Within HSE06@PBE, GaAlSb$_2$ (P3m1, No. 156) is found to have a calculated smallest direct gap of 0.731 eV.
Mg$_3$CdZn$_2$O$_6$ (Cm, No. 8) (+1.5% uniaxial strain parallel to [010]) was studied in DFT (PBEsol) (remark: doubtful: the differences between the cells may be largely numerical noise or rounding), where its electron effective mass equals 0.25 electron masses.
Within HSE06 hybrid DFT, ScPb$_2$SbO$_6$ (Fm$\bar{3}$m, No. 225) ((001) in-plane biaxial strain of +4.5%) is found to have a calculated smallest direct gap of 3.264 eV.
Within DFT (PBEsol), InGaPAs (Pm) (+2.4% biaxial strain in the (100) plane) is found to have an energy relative to the unstrained cell of 7.820 meV/atom and a mean in-plane stress, positive in tension of 2.226 GPa.
InGa$_3$Se$_4$ (P3m1, No. 156) was studied in PBE+rVV10L, where its volume equals 26.6 Å³ per atom.
LaNbO$_4$ (P$\bar{4}$m2, No. 115) (at p = 12 GPa) was studied in DFT (PBE), where its calculated band gap equals 1.37 eV. When LaNbO4 (C2/c) is measured, the optical gap is 4.35 eV (from a fit that allows for excitons, at an unstated temperature, by diffuse reflectance, on a powder).
Within PET-OMAD-S (machine-learned potential), ZrAl3-type Pd3Tl (I4/mmm) is found to have a volume of 16.1 Å³ per atom.
Within rev-vdW-DF2, MnCl$_2$ (C2/m, No. 12) is found to have a volume of 22.2 Å³ per atom.
Na$_3$LiAl$_4$O$_8$ (C2, No. 5) was studied in r2SCAN meta-GGA, where its hole mass (harmonic mean over directions) equals 2.526 m_e.
A nanosheet of HfNBr was studied in revTPSS, where its electron affinity equals 3.99 eV.
M'-DyTaO$_4$ was studied in CHGNet 0.3.0 (machine-learned potential), where its lowest optical phonon at the zone centre (negative if imaginary) equals 91.82 cm⁻¹.
Within DFT (PBEsol), ScInGa$_2$O$_6$ (R3, No. 146) ((0001) in-plane biaxial strain of +2.4%) is found to have a lattice constant a of 5.346 Å, a lattice constant c of 13.50 Å, a density of 5.893 g/cm³, a mean distance to the nearest neighbour of 1.993 Å, a shortest distance from Sc to its first shell of neighbours of 2.096 Å and a longest distance from Sc to its first shell of neighbours of 2.186 Å.
CoPd3GeSi3 (Pm) was studied in DFT (PBEsol), where its calculated band gap equals 0.00 eV.
Within r2SCAN meta-GGA, RbSbV$_2$O$_7$ (P2/c, No. 13) is found to have a magnetic moment of 0.18 μB per atom.
GaBN$_2$ (P3m1, No. 156) ((0001) in-plane biaxial strain of +1.6%) was studied in DFT (PBEsol), where its volume equals 8.8 Å³ per atom.
Cs$_4$MgAs$_2$Cl$_{12}$ (R$\bar{3}$m, No. 166) ((10$\bar{1}$0) in-plane biaxial strain of -0.5%) was studied in MACE-MPA-0 (machine-learned potential), where its energy relative to the unstrained cell equals 0.137 meV/atom and its mean in-plane stress, positive in tension equals -0.138 GPa.
Zn3SSe2 (Cmc21) (-3% biaxial strain in the (100) plane) was studied in GLLB-SC, where its electron effective mass equals 0.15 electron masses.
LiAsSe$_2$ (P4/mmm, No. 123) was studied in r2SCAN meta-GGA (remark: doubtful), where its density of states within about 0.2 eV of the Fermi level equals 0.151 states/eV per atom and its mean Fermi velocity equals 3.700 10⁵ m/s.
Within r2SCAN meta-GGA, NiO (Fm$\bar{3}$m, No. 225) (remark: not the ground state; doubtful) is found to have a bulk modulus of 216 GPa. Experiment gives NiO (Fm-3m) a bulk modulus of 170.4 GPa (rhombohedrally distorted rock salt, single crystal, single-crystal x-ray diffraction under pressure).
Within optB88-vdW, SnGeC$_2$ (Cm, No. 8) ((001) in-plane biaxial strain of +0.5%) is found to have a calculated band gap of 1.82 eV.
Within DFT-LDA, TaMo$_2$CrN$_4$ (P3m1, No. 156) (at p = 3 GPa) (remark: doubtful) is found to have a volume of 9.4 Å³ per atom.
Pt$_3$NiGe$_2$Si$_2$ (Pm, No. 6) ((100) in-plane biaxial strain of +3%) was studied in DFT (PBE), where its volume equals 16.0 Å³ per atom.
BaPbSn$_2$O$_6$ (Amm2, No. 38) ((001) in-plane biaxial strain of -1.6%) was studied in MS2, where its calculated smallest direct gap equals 1.957 eV.
In2AlSbAs2 (I-4m2) was studied in DFT-LDA (remark: doubtful: the gap is so narrow that the bands may be crossed or inverted), where its calculated smallest direct gap equals 0.050 eV.